WReS4 (space group P2_1/m, #11), at 1 GPa; r²SCAN+D3(BJ); density of states within about 0.4 eV of the Fermi energy: 0.299 states/eV per atom
4H-Au; DFT (PBEsol); theoretical density: 18.91 g/cm3; lattice constant a: 2.888 Å; c: 9.573 Å [lab value: Au (Fm-3m): density = 19.3 g/cm³ (pure)]
Zn2SeTe (space group P3m1); DFT (PBEsol); lattice constant a: 4.135 Å; c: 6.796 Å; theoretical density: 5.566 g/cm3; mean distance to the closest neighbouring atom: 2.492 Å
ordered La2S1.5Te1.5 (space group R3m, #160); PBE+D3(BJ) (remark: without LO-TO splitting); highest-frequency Γ mode without LO–TO splitting: 242 cm⁻¹
NbMo (space group Cmm2), -1.5% biaxial strain in the (001) plane; r2SCAN meta-GGA; density of states within about 0.2 eV of the Fermi energy: 0.634 states/eV per atom; E(ε) − E(0): 7.823 meV/atom; mean in-plane stress σ∥ (positive = tensile): -4.847 GPa
ordered NaMg0.5Cd0.5 (space group P6_3/mmc, #194); r²SCAN+SOC; calculated E_gap: 0.0 eV
SrCo2Ge2 (space group I4/mmm); DFT-LDA; volume: 16 Å³ per atom
Pd4GeSi3 (space group Pm); PET-OMat-S (machine-learned potential); volume: 15 Å³ per atom
Lu4IrAuAg2 (space group R-3m), -3.6% uniaxial strain along [0001]; DFT-LDA; density of states within about 0.2 eV of the Fermi energy: 0.563 states/eV per atom
cubic BP, -2% uniaxial strain along [110]; PBE+D3(BJ); volume: 12 Å³ per atom [lab value: unstrained BP (F-43m): volume = 11.77 Å³/atom (diffraction)]
AgGaSeTe (space group P4/mmm, #123); RPBE; density of states within about 0.2 eV of the Fermi energy: 0.433 states/eV per atom; average vF: 7.907 10⁵ m/s
AlTaO4 (space group Cmc2_1, #36), at 5 GPa; r2SCAN meta-GGA (remark: doubtful); CBM effective mass: 2.09 m0
CrMn2Sn (space group Fm-3m, #225); DFT-LDA (remark: doubtful); density of states within about 0.2 eV of the Fermi energy: 1.252 states/eV per atom; average vF: 1.580 10⁵ m/s; maximum local spin moment: 1.765 μB
zinc-blende InN, +1% biaxial strain in the (111) plane; GFN1-xTB (tight binding); lowest optical phonon frequency at Γ (imaginary shown as negative): 418.2 cm⁻¹
SnMoS4 (space group P-6m2, #187); revTPSS (remark: doubtful: it includes the strain energy of another functional's geometry); formation energy: -0.4 eV per atom
KScHf2O6 (space group Pmm2, #25); MACE-MPA-0 (machine-learned potential); formation energy: -3.3 eV per atom
BaLaAg10 (space group Pmmm, #47); DFT (PBEsol); calculated E_gap: 0.0 eV
InGa3As2Sb2 (space group Amm2, #38), +1.5% biaxial strain in the (010) plane; HSE06 hybrid DFT (remark: doubtful: the step to a band edge, which was taken from another method's bands, may not hold here); calculated E_gap: 0.0 eV
AgCrHfS4 (space group P2/m, #10), +1.6% uniaxial strain along [100]; DFT (PBEsol); maximum local spin moment: 2.779 μB; E(ε) − E(0): 1.476 meV/atom; applied uniaxial stress (σ > 0 for tension): 1.587 GPa
BaSrIn4Sb4 (space group P-3m1, #164); PET-OMat-S (machine-learned potential); volume: 36 Å³ per atom
GeTi2C2Sn (space group P3m1, #156); DFT-LDA; theoretical density: 5.395 g/cm3; mean distance to the closest neighbouring atom: 2.102 Å; lattice constant a: 3.352 Å; c: 9.839 Å; mean radius of the first coordination shell around the titanium site: 1.997 Å
Ti2CuAl (space group P4/mmm, #123); EAM (force field); shear modulus (VRH average): 26.45 GPa; Young's modulus (Voigt–Reuss–Hill average): 71.81 GPa; elastic tensor component C11: 117.1 GPa; elastic tensor component C12: 55.15 GPa; elastic tensor component C13: 79.10 GPa; elastic tensor component C33: 95.34 GPa
Sr4Bi2PN (space group Amm2); r²SCAN+D3(BJ) (remark: doubtful); density of states within about 0.2 eV of the Fermi energy: 0.276 states/eV per atom
MgSnO3 (space group R3c, #161), -3% uniaxial strain along [0001], other dimensions held; PET-OMat-S (machine-learned potential); E(ε) − E(0): 8.010 meV/atom; applied uniaxial stress (σ > 0 for tension): -7.566 GPa
ScB7N8 (space group P-6m2); r²SCAN+SOC; density of states within about 0.4 eV of the Fermi energy: 0.082 states/eV per atom
ZnSiO3 (space group Imm2, #44), -2% biaxial strain in the (010) plane; PBEsol+D3; CBM effective mass: 0.36 m0
Ta2WCN2 (space group Pm, #6); PET-OMat-S (machine-learned potential); volume: 11 Å³ per atom
fluorite-type SnO2 (space group Fm-3m, #225); DFT (PBEsol); calculated E_gap: 0.3 eV [lab value: SnO2 (rutile, P42/mnm): band gap = 3.5 eV]
Fe5Ni3 (space group C222, #21), +1% biaxial strain in the (001) plane; DFT (PBEsol); density of states within about 0.2 eV of the Fermi energy: 0.888 states/eV per atom; spin polarization ratio near the Fermi energy: -48.06 %; maximum local spin moment: 2.567 μB; E(ε) − E(0): 2.275 meV/atom; mean in-plane stress σ∥ (positive = tensile): 3.715 GPa
Mo7CrN8 (space group P3m1, #156); DFT (PBEsol); lattice constant a: 5.653 Å; c: 5.568 Å; theoretical density: 9.006 g/cm3; mean distance to the closest neighbouring atom: 2.100 Å; minimum first-shell coordination distance d_min of Cr: 2.037 Å; distance from Cr to its farthest first-shell neighbor: 2.176 Å
Mn3Fe3GaGe (space group P4mm), +1.5% biaxial strain in the (001) plane; MACE-MPA-0 (machine-learned potential); E(ε) − E(0): 1.277 meV/atom; mean in-plane stress σ∥ (positive = tensile): 1.029 GPa
WRu3 (space group R-3m, #166); r2SCAN meta-GGA; theoretical density: 14.02 g/cm3; mean distance to the closest neighbouring atom: 2.650 Å; lattice constant a: 8.646 Å; c: 2.673 Å; average distance from the Ru site to its 8 nearest neighbors: 2.656 Å